With HSE06, we obtain for T2-MgAl2C2 in P-3m1 a computed band-gap energy of 2.5 eV.
Calculations on MnZnSe2 in C2/m ((001) plane strained biaxially by +2%, remaining dimensions unchanged) with PBEsol (remark: doubtful: the gap is so narrow that the bands may be crossed or inverted) yield a computed band-gap energy of 0.1 eV.
Calculations on wurtzite GaSb in P63mc with PBEsol (remark: doubtful: the gap is so narrow that the bands may be crossed or inverted) yield a computed band-gap energy of 0.0 eV. When GaSb (P63mc) is measured, the band gap is 0.84 eV (nanostructure, monochromated valence EELS onset).
Calculations on monoclinic InGaO3 (-0.8% biaxial strain parallel to (001)) with PBEsol yield a computed band-gap energy of 1.7 eV. As measured, unstrained InGaO3 (β-Ga2O3 type, C2/m) has a band gap of 3.3 eV (approximate).